Calculated properties

Compound & Symmetry & Case & Theory & Remark & V/N [Å³/atom] & experiment \\
\hline
Cd₅Mg₃S₇Te & Cm & - & DFT-PBEsol & - & 25 & - \\
Lu₅TiZn₆ & Immm & - & r2SCAN+D3(BJ)-ATM & - & 20 & - \\
SrIrRhO₆ & P3̄1m & - & DFT-r2SCAN & doubtful & 14 & - \\
Re₂SSe₃ & P3m1 & - & rev-vdW-DF2 & doubtful: it relaxed to a cell whose proportions differ from the given one's by over 8% & 19 & - \\
Ni2Ir2GeSi & P4/mmm & - & MACE-MPA-0 (machine-learned potential) & - & 15 & - \\
Sc3Hf2N4 & R-3m & - & DFT-r2SCAN & - & 13 & - \\
MoCoIrGe & F-43m & - & DFT-r2SCAN & - & 13 & - \\
Pb₄Cd₂TeSSe₄ & C2 & ε_biax = -1.6% in the (100) plane & DFT-r2SCAN & - & 27 & - \\
dimorphite (As₄S₃) & Pnma & under an applied pressure of 1 GPa & rev-vdW-DF2 & - & 24 & As4S3 (Pnma) at ambient pressure: volume 26.28 Å³/atom (diffraction) \\
Ca₂HgSn & Fm3̄m & - & PET-MAD-S 1.6 (machine-learned potential) & - & 28 & - \\
NbTaTi2O8 & C222 & - & DFT-PBEsol & - & 12 & - \\
In4Ga2P5As & P3m1 & - & PET-MAD-S 1.6 (machine-learned potential) & - & 24 & - \\
tetragonal MoB & - & under an applied pressure of 4 GPa & r2SCAN+SOC & - & 10 & MoB (I41/amd) at ambient pressure: volume 10.23 Å³/atom (diffraction) \\
MgLuCu₂ & P4/mmm & - & MACE-MPA-0 (machine-learned potential) & - & 18 & - \\
Mg₂ZrTiO₆ & R3 & ε_biax = +1.2% in the (112̄0) plane & DFT-r2SCAN & - & 11 & - \\
CsLiSn₄Cl₁₀ & I422 & - & DFT-r2SCAN & - & 29 & - \\